Simulation summary

We ran HSE12s+SOC on Ga₃ZnTi₂ [R-3m, no. 166] (at the lattice parameters of Zr₂ZnGa₃) and found that its theoretical VBM–CBM gap is 0.00 eV.
We ran DFT (PBEsol) on Ba2NiPdO6 [P-3m1] (remark: doubtful) and found that its hole eff. mass (directional harmonic avg.) is 2.067 m_e.
We ran DFT (PBEsol) on Al₃GaBP₅ [R3m, no. 160] (+2% isotropic strain within the (0001) plane) and found that its wavenumber of the lowest-lying optical phonon at the Brillouin zone centre (negative if imaginary) is 65.96 1/cm.
When Se [P4₂/mnm, no. 136] is calculated with r2SCAN+D3(BJ), the V/N is 27.6 A^3/atom. When Se (P21/c) is measured, the volume is 29.25 Å³/atom (150 K, diffraction).